| Compound | Symmetry | System | Method | Remark | Result | expt. |
|---|---|---|---|---|---|---|
| ordered Bi<sub>2</sub>Mo<sub>0.5</sub>W<sub>0.5</sub>O<sub>6</sub> | Cm, monoclinic | - | DFT (r2SCAN) | doubtful | electron effective mass 4.49 m_e | - |
| chromium arsenide (Cr<sub>2</sub>As) | P4/nmm, tetragonal | (100)-oriented surface, 8.7 Å thick film | DFT (LDA) | doubtful | net spin moment 0.8 μB per atom | - |
| lutetium orthovanadate | C2/c, monoclinic | La<sub>Lu</sub>, site fraction 1/4 | rSCAN | - | theoretical maximum bandgap in the neighbourhood of the Fermi energy 2.957 eV; theoretical gap between the highest occupied and lowest unoccupied levels 2.957 eV | undoped LuVO4 (I41/amd): band gap 3.79 eV (normal-incidence reflectance maximum) |
| Sc2Zn2O5 | P-3m1 | (10-10) surface, 11.0 Å film | DFT (PBEsol) | - | ionization energy 5.7 eV | - |